When InGa2AlSb3As in Cm is calculated with PET-OMAD-S (machine-learned potential), the Voigt–Reuss–Hill shear modulus is 25.55 GPa, the VRH-averaged elastic modulus E is 65.12 GPa, the maximum phonon frequency at Γ (simulation cell) is 322.9 1/cm, the alloy formation enthalpy from the Cm parent compounds InGa2AlSb4 and InGa2AlAs4 is 31.22 meV/atom, the Voigt-Reuss-Hill Poisson ratio ν_VRH is 0.274 and the Vickers hardness (empirical model) is 3.858 GPa. When Ge substituting for Ti in TiO2 in Fd-3m (1 in 8) is calculated with PBE, the cell length a is 8.357 Å, the doped-site bond distance d_avg, averaged over the 4 nearest neighbours is 1.754 Å and the change in average atomic volume is -1.646 %. We ran PBE on the (0001) facet of α-quartz SiO2 (5.5 Å film) (remark: doubtful: it includes the strain energy of another functional's geometry) and found that its γ_surf is 2.28 J m-2. Experiment gives SiO2 (quartz, P3121) a mean surface energy of 0.78 J/m² (powder). When the (11-20) facet of wurtzite CdS in P63mc, No. 186 (6.3 Å film) is calculated with HSE06@PBE, the ionization energy is 6.76 eV. Experiment gives CdS (P63mc) an ionisation energy of 7.26 eV (photoemission). When Te substituting for Sb in Ga3PAsSb in P3m1 (25% Te) is calculated with PW91, the density of states within about 0.4 eV of the Fermi energy is 0.148 states/eV per atom. When the (110) surface of Hf5CN4 in I4/m (10.2 Å film) is calculated with PBE, the density of states within about 0.2 eV of the Fermi energy is 0.338 states/eV per atom. We ran MS2 on AuPb4 in Ccce, No. 68 and found that its density of states within about 0.4 eV of the Fermi energy is 0.466 states/eV per atom. We ran r2SCAN on the (0001) facet of hexagonal NbSi2 (6.6 Å film) and found that its density of states within about 0.2 eV of the Fermi energy is 0.812 states/eV per atom.